Simulation summary

Formula  Space group  Case  measured  Functional  Remark  Ionization potential [eV]
δ-CdI2O6  -  isolated sheet, 2-layer  -  DFT-LDA  -  6.36
In3P2As  Imm2  (010)-oriented surface, 6.3-Å-thick slab  -  HSE06@PBE  -  5.39
γ-copper monoiodide  F-43m  (110)-oriented surface, 14.8-Å-thick slab  CuI (F-43m): ionisation energy = 6 eV (photoemission threshold)  DFT (PBEsol)  -  4.62
Al3YN4  C2/m  (100)-oriented surface, 4.9-Å-thick slab  -  DFT (PBE)  -  3.48
HfSiO4  Cmmm  (010) surface, 13.0 Å film  -  DFT (PBEsol)  -  7.23
ordered W0.25Mo0.75O3  Amm2  isolated sheet, 2-layer  -  rev-vdW-DF2  doubtful: the smearing may have much effect on the result  8.20
rutile (titanium(IV) oxide)  -  (100)-oriented surface, 11.5-Å-thick slab  TiO2 (P42/mnm): ionisation energy = 7.36 eV (single crystal, (001) face, photoelectron spectroscopy)  rSCAN  -  8.08
ordered Hf0.5Zr0.5O2  I4_1/a  (110)-oriented surface, 3.5-Å-thick slab  -  DFT (PBE)  -  6.44
ordered Al0.5Ga0.5As  P3m1  (11-20)-oriented surface, 12.0-Å-thick slab  -  PBE+D3(BJ)  -  5.13
ordered Mg0.5Zn0.5O  R-3m  (11-20)-oriented surface, 6.0-Å-thick slab  -  PW91  -  4.60
BiSbSe3  Pnma  (100) surface, 17.4 Å film  -  HSE06@PBE  -  5.66
B1 scandium(III) nitride  -  (001)-oriented surface, 4.5-Å-thick slab  -  DFT-LDA  -  3.64